PBEsol run on In5AlP4Sb2 in P3m1, no. 156 (remark: without LO-TO splitting) finished: highest optical phonon frequency at Γ = 404 cm⁻¹
r2SCAN run on La3NiAg2 in P4/mmm, no. 123 finished: elastic stiffness coefficient c33 = 77.45 GPa, elastic stiffness coefficient c44 = 3.01 GPa, νH = 0.434, aggregate compressional wave velocity VP = 3.021 km s⁻¹, transverse wave speed cT in a polycrystalline solid = 1.030 km s⁻¹, Debye temperature from elastic wave velocities = 118.2 K
PBEsol run on wurtzite-derived Zn2PN3, under biaxial strain of +2% in the (010) plane (remark: without LO-TO splitting) finished: highest optical phonon frequency at Γ = 945 cm⁻¹
r2SCAN+rVV10 run on HfZrPtTe5S in Cm finished: average bond length from S to its 3 closest atoms = 2.499 angstrom, average bond length from Te to its 3 closest atoms = 2.856 angstrom
PBEsol run on InAlWO6 in P-31c, no. 163, under biaxial strain of +3% in the (0001) plane finished: wavenumber of the lowest-lying optical phonon at the Brillouin zone centre (negative if imaginary) = 98.94 cm⁻¹, mean electronic dielectric constant ε∞ = 5.263, orientationally averaged refractive index in the long-wavelength limit = 2.294, double refraction (ne − no) = -0.163
r2SCAN run on In2Al4P3As3 in P3m1, no. 156, under biaxial strain of -2% in the (0001) plane finished: mean atomic volume = 23 A^3/atom
HSE06+D3 run on ScBrI2 in C2/m, at 1.5 GPa finished: computed energy gap = 2.2 eV
rSCAN run on SnSi7 in Pmm2, no. 25 finished: computed direct band gap = 0.561 eV
PBEsol run on TiNbSb in I4mm finished: orientationally averaged ρλ figure of merit = 14.60 10⁻¹⁶ Ω m², ρλ figure of merit for basal-plane transport = 16.31 10⁻¹⁶ Ω m², (ρλ)_c = 12.07 10⁻¹⁶ Ω m², νH = 0.269, aggregate compressional wave velocity VP = 5.696 km s⁻¹, transverse wave speed cT in a polycrystalline solid = 3.204 km s⁻¹
PET-OMat-S (machine-learned potential) run on VPd5Zn in P4/mmm, no. 123 finished: wavenumber of the lowest-lying optical phonon at the Brillouin zone centre (negative if imaginary) = 93.38 cm⁻¹
r2SCAN run on MgHf2C in R-3m, no. 166 finished: ΔHf = -0.6 eV/atom
LDA run on LaPdGaSn in R3m, on the lattice of LaPdGaAl finished: computed energy gap = 0.0 eV
PBEsol run on ScIn2GaN4 in C2/m, no. 12, under biaxial strain of -1.5% in the (010) plane finished: E(ε) − E(0) = 6.408 meV atom⁻¹, average in-plane stress (tensile positive) = -6.089 GPa
PBEsol run on Cs2NiF5 in P4/mmm, no. 123, -3.6% [001] uniaxial strain finished: net magnetic moment μ = 0.0 μB per atom
r2SCAN run on Mg2Al2S3Te2 in P-3m1, no. 164 (remark: doubtful: it includes the strain energy of another functional's geometry) finished: ΔHf = -1.2 eV/atom
AM05 run on NaInS2 in R-3m, no. 166 finished: mean atomic volume = 21 A^3/atom; vs experiment: volume 20.76 Å³/atom (diffraction)
PET-OMAD-S (machine-learned potential) run on B2 AlPt finished: elastic stiffness coefficient c11 = 168.6 GPa, elastic stiffness coefficient c12 = 193.3 GPa, elastic stiffness coefficient c44 = 82.63 GPa
PBEsol run on NbMo2Si6 in C222, +1% biaxial strain in the (001) plane finished: D(E) averaged from about 0.2 eV below to about 0.2 eV above EF = 0.278 states/eV per atom, E(ε) − E(0) = 3.659 meV atom⁻¹, average in-plane stress (tensile positive) = 4.189 GPa
HSE06 run on CsLiMgO2 in C2/m, no. 12 finished: mean atomic volume = 15 A^3/atom
PBEsol run on MoAl in Cmcm, no. 63 finished: computed energy gap = 0.0 eV
r2SCAN run on VN in P-62m, no. 189, with the lattice vectors of TiN finished: wavenumber of the lowest-lying optical phonon at the Brillouin zone centre (negative if imaginary) = 214.1 cm⁻¹
PBEsol run on BaCdCu in P-6m2, no. 187 finished: wavenumber of the lowest-lying optical phonon at the Brillouin zone centre (negative if imaginary) = 83.67 cm⁻¹, phonon-limited in-plane resistivity ρab at 300 K = 19.02 μΩ·cm, e-ph resistivity at 300 K (I ∥ c) = 31.50 μΩ·cm, electron-phonon coupling strength λ = 0.414, electron mean free path (EMFP) at 300 K = 7.242 nm
SCAN run on AuCaBi in F-43m finished: mean atomic volume = 27 A^3/atom; vs experiment: volume 26.80 Å³/atom (diffraction)
PBEsol run on Mg2SnGeN4 in I-4, no. 82 finished: Debye temperature from elastic wave velocities = 537.7 K